Calculated properties

compound, space group, system, theory, result, observed
rhombohedral potassium thulium sulfide (KTmS2), "R-3m, rhombohedral", -, r²SCAN, volume 25 Å³/atom, "volume 24.92 Å³/atom (293 K, diffraction)"
trigonal tantalum molybdenum sulfide (Ta2MoS6), "P3m1, trigonal", -, r²SCAN, plasmonic quality −ε1/ε2 at 633 nm 0.00; reflectance at 633 nm 32 %; transmittance of daylight through a film 10 nm thick 53 %, -
rhombohedral nickel hydride (Ni2H), "R3m, rhombohedral", -, r²SCAN, formation energy 0.1 eV/atom, "NiH0.5 (alloy): formation enthalpy -2.2 kJ/mol (298 K, calorimetry)"
orthorhombic bismuth(III) selenide, "Pnnm, orthorhombic", -, r²SCAN, volume 32 Å³/atom, Bi2Se3 (R-3m): volume 28.38 Å³/atom (diffraction)
PdF2-type zinc fluoride, -, -, r²SCAN, formation energy -2.6 eV/atom, "ZnF2 (P42/mnm): formation enthalpy -764.4 kJ/mol (298 K, fluorine bomb calorimetry)"
hexagonal intermetallic Cs4Cd3, "P6_3/m, hexagonal", -, r²SCAN, magnetic moment 0.0 μB/atom, -
orthorhombic dilithium hydrogen phosphate, "Pmn2_1, orthorhombic", compare: mixture, PBEsol against the same mixture, energy in PBEsol above the mixture of its competing phases 36 meV per atom, -
orthorhombic lithium tetrabromogallate, "Cmcm, orthorhombic", -, rev-vdW-DF2, formation energy -1.1 eV/atom, -
Zr5NiSb9, P4/n, -, r²SCAN, volume 23 Å³/atom, -
orthorhombic lanthanum oxycarbonate, "Cmcm, orthorhombic", -, r²SCAN, volume 14 Å³/atom, -
cubic intermetallic LiLuAl2, "Fm-3m, cubic", -, r²SCAN, formation energy -0.2 eV/atom, -
FeB-type lanthanum monosilicide, -, -, r²SCAN, "spin polarisation of the current, negative for the minority spin 0.0 %", -
rhombohedral gold gallium sulfide (AuGaS2), "R-3m, rhombohedral", -, r2SCAN+rVV10, bulk modulus 86 GPa, -
tetragonal calcium magnesium orthosilicate, "I-4, tetragonal", -, r2SCAN+rVV10, density 3.02 g/cm³; cohesive energy 5.99 eV/atom, "CaMgSiO4 (monticellite, Pnma): density 3.046 g/cm³ (298 K)"
tetragonal Lu2O2Te, "I4/mmm, tetragonal", -, "r2SCAN, of the electrons alone, at long wavelengths", refractive index 2.580; birefringence 0.347, -
rhombohedral Zr3B4C, "R-3m, rhombohedral", -, "a learned potential, quasi-harmonic to first order, on a structure that the potential relaxed and DFT didn't", mean linear thermal expansion at 300 K by a learned potential 5.0 10⁻⁶/K; mean linear thermal expansion from 300 to 1000 K by a learned potential 6.5 10⁻⁶/K; mean Grüneisen parameter at 300 K by a learned potential 1.41; thermal pressure coefficient at 300 K by a learned potential 3.60 MPa/K; thermal expansion along a at 300 K by a learned potential 4.6 10⁻⁶/K; thermal expansion along b at 300 K by a learned potential 4.6 10⁻⁶/K, -